Tl$_2$BaTe$_4$ [Cccm] / HSE06 / calculated band gap E$_g$ 0.7 eV
KClF [I4/mmm] / HSE06 / calculated band gap E$_g$ 4.5 eV
InZnAu$_2$Mg [P3m1] / PET-MAD-S 1.6 (machine-learned potential) / second-order elastic constant C$_{44}$ 15.84 GPa / Poisson's ratio (Hill) 0.361 / longitudinal acoustic velocity (polycrystalline average) 3.388 km/s / speed of sound (shear waves, polycrystal) 1.580 km/s / Θ$_D$ (elastic) 196.6 K
Zr$_2$HfMg$_3$N$_6$ [C2/m] / r2SCAN+D3(BJ)-ATM / directional harmonic mean hole mass ⟨1/m$_h$*⟩⁻¹ 0.496 m0
NiRh$_2$MgC [P4/mmm] / PBEsol (remark: without LO-TO splitting) / highest-frequency Γ mode without LO–TO splitting 563 cm^-1
MAX-phase GaV$_2$C / HSE06 / calculated band gap E$_g$ 0.0 eV
SnHgCuAgSe$_4$ [I$\bar{4}$] / PET-OMAD-S (machine-learned potential) / ΔE$_f$ -0.2 eV per atom
ClBr [P21/c] / r2SCAN+D3(BJ) (remark: without LO-TO splitting) / highest-frequency Γ mode without LO–TO splitting 386 cm^-1
HfZn$_6$O$_8$ [Fm$\bar{3}$m] / MACE-MPA-0 (machine-learned potential) / bulk elastic modulus 143 GPa
AgRb$_2$Cs$_3$Sb$_2$ [R$\bar{3}$m] / r2SCAN / directional harmonic mean hole mass ⟨1/m$_h$*⟩⁻¹ 1.115 m0
AlPtIrMn [F$\bar{4}$3m] / r2SCAN / net magnetic moment μ 1.2 μB/atom
silver aluminum telluride (AgAlTe$_2$) [P$\bar{4}$m2] / HSE06 / calculated band gap E$_g$ 1.4 eV; vs experimental value: AgAlTe2 (I-42d): band gap 2.35 eV
HgAt2 [P42/nmc] / rVV10 / VRH shear modulus G 5.49 GPa / Hill-averaged Young's modulus 14.97 GPa / second-order elastic constant C$_{11}$ 30.07 GPa / second-order elastic constant C$_{12}$ 9.91 GPa / second-order elastic constant C$_{13}$ 16.01 GPa / second-order elastic constant C$_{33}$ 20.44 GPa
Ca$_2$SrBa$_3$S$_6$ [Cm] / r2SCAN / mean atomic volume 29 Å3/atom
MgPtCuIn [F-43m] / PBEsol+SOC / lowest zone-centre optic mode frequency (negative when imaginary) 87.37 cm^-1
Mg$_3$SrGe$_2$ [Pn$\bar{3}$m] / OFR2 / ΔE$_{mix}$ vs. Fm$\bar{3}$m Mg$_2$Ge and Fm$\bar{3}$m Sr$_2$Ge 170.7 meV per atom